Calculated properties

compound & symmetry & theory & remark & result & observed \\
\hline
TiMnCoGe & F-43m & RPA@r2SCAN & - & energy of formation -0.41 eV per atom & - \\
ReNi8 & I4/mmm & MACE-MPA-0 (machine-learned potential) & - & elastic constant C44 140.1 GPa; Poisson's ratio (Hill average) 0.297; longitudinal speed of sound in a polycrystal 5.916 km/s; transverse speed of sound in a polycrystal 3.178 km/s; elastic Debye temperature 470.1 K & - \\
LiNbO2 & P63/mmc & r2SCAN+D3(BJ)-ATM & - & volume 9.4 Å³ per atom & volume = 9.66 Å³/atom (diffraction) \\
Ba$_{2}$Ag$_{3}$P & Pmm2 & DFT-LDA & doubtful: it includes the strain energy of another functional's geometry & energy of formation -0.43 eV per atom & - \\